Calculated properties

1. rock-salt cadmium telluride: r2SCAN electronic DOS in a window of about ±0.4 eV centered on the Fermi energy 0.292 states/eV per atom
2. PtNi [C2/m]: SCAN electronic DOS in a window of about ±0.4 eV centered on the Fermi energy 0.941 states/eV per atom, spin polarization ratio near the Fermi energy -57.22 %, maximum local spin moment 1.035 μ_B; vs experiment: Ni0.5Pt0.5 (alloy, Fm-3m): ordered moment 0.28 μB (for Ni, magnetic diffuse neutron scattering)
3. W3Mo2N5 [P-6m2]: PBEsol electronic DOS in a window of about ±0.4 eV centered on the Fermi energy 0.528 states/eV per atom
4. GaFe3O6 [R3]: PBEsol electronic DOS in a window of about ±0.4 eV centered on the Fermi energy 0.653 states/eV per atom, spin polarization ratio near the Fermi energy -60.84 %, maximum local spin moment 3.751 μ_B, mixing energy relative to Fe2O3 and Ga2O3 in the R-3c structure 79.28 meV per atom
5. Sr4Bi3 [I-43d], Ge substituting for Bi (Ge_Bi), doped with 8.33% germanium: PBE+D3(BJ) (remark: doubtful) electronic DOS in a window of about ±0.4 eV centered on the Fermi energy 0.594 states/eV per atom
6. NbWS4 [P-6m2], neutral W-on-Nb antisite (W_Nb), 24 atoms/cell: PBE electronic DOS in a window of about ±0.4 eV centered on the Fermi energy 0.284 states/eV per atom
7. tantalum disulfide, 2D sheet: PBE electronic DOS in a window of about ±0.4 eV centered on the Fermi energy 0.426 states/eV per atom
8. LaIrGe3 [I4mm]: LDA electronic DOS in a window of about ±0.4 eV centered on the Fermi energy 0.321 states/eV per atom
9. Nb2W2SSe7 [P3m1], neutral W-on-Nb antisite (W_Nb) (site 1 of 2), 48 atoms/cell: PBE electronic DOS in a window of about ±0.4 eV centered on the Fermi energy 0.348 states/eV per atom
10. Si2Ge5C [P3m1], neutral C-on-Si antisite (C_Si) (next to 4 Ge), 32 atoms/cell: GFN1-xTB (tight binding) electronic DOS in a window of about ±0.4 eV centered on the Fermi energy 0.176 states/eV per atom
11. NiRu3Si8 [Pm-3m]: optB88-vdW (remark: doubtful) electronic DOS in a window of about ±0.4 eV centered on the Fermi energy 0.496 states/eV per atom
12. LiCoAs [P4/nmm], neutral Li vacancy (V_Li), 24 atoms/cell: PBEsol electronic DOS in a window of about ±0.4 eV centered on the Fermi energy 0.656 states/eV per atom
13. TaNb3C4 [Pm-3m], neutral Nb vacancy (V_Nb), 32 atoms/cell: PW91 (remark: doubtful: the k-mesh, or the interpolation on it, may be too coarse) electronic DOS in a window of about ±0.4 eV centered on the Fermi energy 0.336 states/eV per atom
14. Au2AgSn3 [P-6m2]: LDA electronic DOS in a window of about ±0.4 eV centered on the Fermi energy 0.350 states/eV per atom
15. corundum-type titanium(III) oxide, Sn substituting for Ti (Sn_Ti), doped with 6.25% tin: PBEsol electronic DOS in a window of about ±0.4 eV centered on the Fermi energy 0.490 states/eV per atom
16. AgAl5 [P2/m], Ti substituting for Al (Ti_Al) (next to 1 Ag and 11 Al), sublattice concentration 1/30: r2SCAN electronic DOS in a window of about ±0.4 eV centered on the Fermi energy 0.372 states/eV per atom
17. Ag3Cu2AuIn2 [Pmm2]: PBEsol electronic DOS in a window of about ±0.4 eV centered on the Fermi energy 0.285 states/eV per atom, mixing energy relative to Ag3Cu3In2 and Ag3Au3In2 in the Pmm2 structure -11.24 meV per atom
18. ZrMoS4 [Pmma]: PBE+D3(BJ) electronic DOS in a window of about ±0.4 eV centered on the Fermi energy 0.550 states/eV per atom
19. tungsten mononitride [P63mc], O substituting for N (O_N), sublattice concentration 1/18: PBEsol electronic DOS in a window of about ±0.4 eV centered on the Fermi energy 0.626 states/eV per atom
20. Rb4Au7Sn2 [R-3m]: PBE+D3(BJ) electronic DOS in a window of about ±0.4 eV centered on the Fermi energy 0.251 states/eV per atom
21. NbWS2Se2 [P3m1], Fe substituting for Nb (Fe_Nb), sublattice concentration 1/4: PBE+D3(BJ) (remark: doubtful) electronic DOS in a window of about ±0.4 eV centered on the Fermi energy 0.167 states/eV per atom
22. Sr2TiFeO6 [P4/mmm], Pt substituting for Ti (Pt_Ti), sublattice concentration 1/4: PBEsol electronic DOS in a window of about ±0.4 eV centered on the Fermi energy 0.165 states/eV per atom, spin polarization ratio near the Fermi energy -33.78 %, maximum local spin moment 2.821 μ_B
23. TiSiCSn [P3m1]: PBEsol electronic DOS in a window of about ±0.4 eV centered on the Fermi energy 0.824 states/eV per atom, spin polarization ratio near the Fermi energy 19.13 %, maximum local spin moment 1.107 μ_B
24. TaNbC [P3m1]: PBEsol electronic DOS in a window of about ±0.4 eV centered on the Fermi energy 0.373 states/eV per atom